Within RPBE harmonic vibrations, Pt3Sn/Ru(0001), 150 °C is found to have a frequency of the M–CO stretching mode for atop-bound CO of 441 cm-1 and a C–O stretching frequency of atop CO of 2054 cm-1.
Within VASP (PBE, k-mesh), the neutral charge state of OV in 3C-SiC under an applied strain of (−1.2, −1.2, 0)% is found to have a photon energy of the ZPL of 1.183 eV, a total Huang–Rhys factor S of 1.53 and a τ<sub>rad</sub> of 52.7 ns.
Within r²SCAN, an IrB<sub>3</sub>S<sub>3</sub>(010) slab (space group No. 8) is found to have an ionization energy of 5.78 eV.
NV⁻ in 3C-SiC with cap Ge+Ge at (0, +0.6, 0)% strain, 2.54% ¹³C and 0.5% ²⁹Si was studied in VASP (HSE06) and PyCCE, where its number of nuclear memories per center equals 0.375, its T<sub>2</sub>* equals 3.01 µs and its Hahn-echo coherence time T<sub>2</sub> equals 1.54 ms.
Na<sub>2</sub>NiO<sub>2</sub> (space group No. 71) (ion: Na, by: vacancy, directions: 1) was studied in r2SCAN (on a learned potential's structures, which DFT didn't relax again where its forces were small, with any size correction from that potential's own relaxations), where its sodium vacancy migration energy equals 0.07 eV.
Within r²SCAN, Li<sub>2</sub>ZnCl<sub>4</sub> (lithium tetrachlorozincate) (space group No. 121) is found to have a D<sub>calc</sub> of 2.25 g/cm^3 and an energy relative to competing phases of 5 meV atom⁻¹.
Within GGA-PBE, Y<sub>2</sub>OsBI (space group No. 187) is found to have an E<sub>f</sub> of -0.64 eV/atom.
TlGePS (space group No. 31) was studied in r2SCAN+rVV10, where its average volume per atom equals 24.9 Å³ per atom.
CaMg<sub>2</sub>As<sub>2</sub> (space group No. 164) was studied in r²SCAN, where its total magnetic moment per atom equals 0.00 μ_B/atom.
Within r2SCAN-D4, Mg2(fumarate)(terephthalate)(pyrazine) is found to have an E<sub>bind</sub>(NF<sub>3</sub>) of 21.1 kJ/mol, an E<sub>bind</sub>(CHF<sub>3</sub>) of 34.3 kJ/mol, a D<sub>calc</sub> of 0.713 g/cm^3 and a pore limiting diameter of 4.7 Å.
Within VASP (PBEsol, Makov-Payne), Al<sub>25</sub>Ga<sub>23</sub>N<sub>48</sub> doped with oxygen is found to have a (+/−) level depth of -0.295 eV and an effective U of 0.677 eV.
CsCl-type LaZn (space group Pm-3m) was studied in GGA-PBE, where its E<sub>f</sub> equals -0.32 eV/atom. Experiment gives LaZn (Pm-3m) a formation enthalpy of -59.99 kJ/mol (powder, 298 K, solution calorimetry in liquid tin).
Si: the Si(001) surface with 3 Al and 1 O added, structure faf5ab was studied in our DFT code (PBEsol), where its ΔE vs. initial structure equals -0.14 eV.
RhIr<sub>2</sub>Te<sub>2</sub>Se<sub>4</sub> (space group No. 12) was studied in GGA-PBEsol, where its D<sub>calc</sub> equals 9.66 g/cm^3 and its DOS at the Fermi level equals 0.25 per eV per atom.
Ba<sub>2</sub>OSe (space group No. 129) was studied in HSE06, where its calculated direct gap E<sub>g</sub>^dir equals 3.07 eV.
Within r²SCAN, BaTiSi3O9 (space group P-6c2) is found to have a calculated direct gap E<sub>g</sub>^dir of 3.71 eV.